r²SCAN+rVV10 gives trigonal Br6Cu2RbRh (space group P-31m, no. 162) a density ρ of 4.35 g cm⁻³, an energy relative to competing phases of 95 meV/atom and a cohesive energy per atom of 3.06 eV per atom. r²SCAN+D4 predicts that monoclinic hafnium triselenide (HfSe3) (space group P2_1/m, no. 11) has a density ρ of 7.21 g cm⁻³ and an energy relative to competing phases of -7 meV/atom. PET-MAD gives rhombohedral IIrLa2 (space group R-3m, no. 166) (temperature: 1200) a mean CLTE, 300 K to 1200 K (MD, universal potential) of 16.0 ppm/°C and a thermal expansion anisotropy (max − min over the cell axes) from 300 K to 1200 K in MD with a universal interatomic potential of 4.7 ppm/°C. r2SCAN gives orthorhombic Ge3LuO9Rb3 (space group P2_12_12_1, no. 19) a static k value of 7.3. r²SCAN+rVV10 gives Rb2Cd3InAs4 (space group Cm) an enthalpy of formation of -0.42 eV per atom. r2SCAN predicts that Re3Be2Al (space group P4/mmm) has a density ρ of 13.53 g cm⁻³, an energy relative to competing phases of 435 meV/atom, a cohesive energy per atom of 5.56 eV per atom and a DOS at the Fermi level of 0.68 per eV per atom. r²SCAN+rVV10 gives rock-salt YN (space group Fm-3m) an electron effective mass for density of states calculations of 0.63 m_0, a m*e along the lightest axis of 0.22 m_0, an electron effective mass in the heaviest direction of 0.22 m_0, an energy separation to the next conduction band at the CBM of 5.00 eV, a hole density-of-states effective mass of 1.28 m_0 and a mh* along the lightest direction of 0.50 m_0. r²SCAN+rVV10 gives hexagonal CaK6Se3Te (space group P6_3mc, no. 186) an enthalpy of formation of -1.44 eV per atom. HSE06 gives orthorhombic Ga2P4Zn (space group C222_1, no. 20) a calculated direct band gap of 1.98 eV. HSE06 gives Ge2SiH (space group R-3m) a calculated direct band gap of 1.47 eV. r2SCAN gives ZrBeB (space group P-6m2) an Allen–Dynes logarithmic average frequency of 37.0 meV, a λL (clean limit, r2SCAN) of 42 nm, an intrinsic coherence length ξ0 from r²SCAN of 768 nm and a λep⟨(ħω)²⟩ with the r²SCAN functional of 916 meV². r²SCAN+rVV10 predicts that orthorhombic KSe4Th (space group Pmmm, no. 47) has a net magnetization of 0.00 μ_B/atom. r²SCAN+rVV10 gives tetragonal F2LiO2Ta (space group I-4m2, no. 119) a density ρ of 6.02 g cm⁻³, an energy relative to competing phases of 36 meV/atom and a cohesive energy per atom of 6.14 eV per atom. r²SCAN+rVV10 predicts that cubic Ac2AlO6Sc (space group Fm-3m, no. 225) has a net magnetization of 0.00 μ_B/atom. anisotropic Eliashberg theory in r²SCAN gives hexagonal HMo (space group P6_3/mmc, no. 194) an anisotropic Migdal–Eliashberg critical temperature Tc calculated with r²SCAN of 3.3 K. optB86b-vdW predicts that rhombohedral Au3KNa2P2 (space group R-3m, no. 166) has an atomic volume of 23.2 Å³ per atom. r2SCAN gives hexagonal AsCTa2 (space group P6_3/mmc, no. 194) an atomic volume of 14.2 Å³ per atom. r²SCAN+rVV10 gives orthorhombic Cl5K2RbTl2 (space group Immm, no. 71) an atomic volume of 31.9 Å³ per atom. r²SCAN+rVV10 predicts that KCuTe (space group P63/mmc) has a calculated Kane energy EP of the lowest direct interband transition of 5.22 eV. r2SCAN predicts that cubic C3OZr4 (space group Pm-3m, no. 221) has an intrinsic resistivity at 300 K of 20.7 micro-ohm cm. BEEF-vdW against the same mixture gives TiBeC (space group P63/mmc) (compare: mixture) a BEEF-vdW energy relative to the mixture of competing phases of 24 meV/atom. r2SCAN gives monoclinic Cl4Cs2In (space group C2/m, no. 12) a r2SCAN high-frequency relative permittivity of 3.22. PBEsol gives triclinic Li4MoO5 (space group P-1, no. 2) (compare: structure) a V0 (PBEsol) of 8.74 Å³ per atom and an E_f (PBEsol) of -2.171 eV per atom. As measured, Li4MoO5 (P-1) has a volume of 8.91 Å³/atom (diffraction). Boltzmann equation in PET-MAD, on a structure that the potential relaxed and DFT didn't gives cubic K2Pt (space group Fm-3m, no. 225) (temperature: 300) a relative coherence contribution to the lattice thermal conductivity at room temperature (BTE, machine-learned potential) of 3 %, a proportion of heat-carrying phonon scattering due to 4-phonon interactions at room temperature (Peierls-Boltzmann equation, machine-learning force field) of 9 % and a mean free path above which phonons carry half of the heat at room temperature (Boltzmann transport, machine-learned potential) of 25.2 nm.